Calculated properties

DFT (PBEsol) gives orthorhombic Be1 Ca2 F6 in Immm an electron band mass of 0.60 m0.

Experimentally, unstrained Al1 O3 Y1 (P63/mmc) has a volume of 12.34 Å³/atom (diffraction). DFT (PBEsol) gives rhombohedral Al1 O3 Y1 in R-3c (+1.5% uniaxial strain parallel to [0001]) a V/N of 10.1 A^3/atom.

SevenNet-0 (machine-learned potential) predicts that rhombohedral ordered Ti0.5Hf0.5C in R3m has a lowest zone-center optical phonon frequency (negative if imaginary) of 104.5 cm-1.

WC predicts that tetragonal Au1 Ca2 Ga1 O4 in P4/mmm has a N(E) within ~0.2 eV of E_F of 0.147 states/eV per atom.

In the lab, CsCl (CsCl type, Pm-3m) shows a band gap of 8.3 eV (mostly low-temperature values). HSE06 hybrid DFT predicts that NaCl-type CsCl has a calculated band gap E_g of 6.10 eV.

HSEsol predicts that rhombohedral Be2 S4 Se1 Zn3 in R3m has a calculated minimum direct band gap of 3.187 eV.

Measurements on unstrained Cu1 Ga1 S2 (chalcopyrite, I-42d) find a highest zone-centre phonon of 372 cm⁻¹ (Raman spectroscopy). PBE+D3(BJ) predicts that tetragonal Cu1 Ga1 S2 in P4/mmm (-0.8% uniaxial strain parallel to [001]) (remark: without LO-TO splitting) has an ω_max(Γ) of 344 cm-1.

DFT (PBE) gives rhombohedral C1 O2 in R32 an enthalpy of formation of -0.79 eV per atom.

rev-vdW-DF2 predicts that trigonal ordered MoS0.5SeTe0.5 in P3m1 (P3m1 chemical order, 4% hetero-pairs) has a ρ of 6.704 g cm⁻³, a mean NN distance of 2.535 Å, a lattice constant a of 3.327 Å and a c of 26.32 Å.

rev-vdW-DF2 predicts that hcp Pd in P6_3/mmc (under biaxial strain of +2% in the (10-10) plane, other dimensions fixed) (remark: doubtful) has a ⟨v_F⟩ of 2.361 10⁵ m/s.

WC predicts that rhombohedral Cu1 Sb1 Te2 in R3m (under 4 GPa pressure) (remark: doubtful: it relaxed to a cell whose proportions differ from the given one's by over 8%) has a V/N of 23.5 A^3/atom.

DFT-LDA predicts that h-BN in P63/mmc (+1% uniaxial strain along [1-100]) (remark: doubtful) has a m_h* (harmonic average over directions) of 0.896 m0.

DFT (PBEsol) predicts that tetragonal Nb1 Se5 Ta1 in I4mm has a lattice constant a of 6.766 Å, a c of 11.90 Å, a ρ of 4.077 g cm⁻³ and a mean NN distance of 2.426 Å.

DFT (PBEsol) gives tetragonal As1 I1 Na1 P1 in P4mm (remark: without LO-TO splitting) an ω_max(Γ) of 508 cm-1.

PET-MAD-S 1.6 (machine-learned potential) predicts that monoclinic ordered Sc0.5In0.5N in P2/m has a K_0 of 193 GPa.

r2SCAN meta-GGA gives Hg2SSe in R-3m (remark: doubtful: it includes the strain energy of another functional's geometry) an enthalpy of formation of -0.06 eV per atom.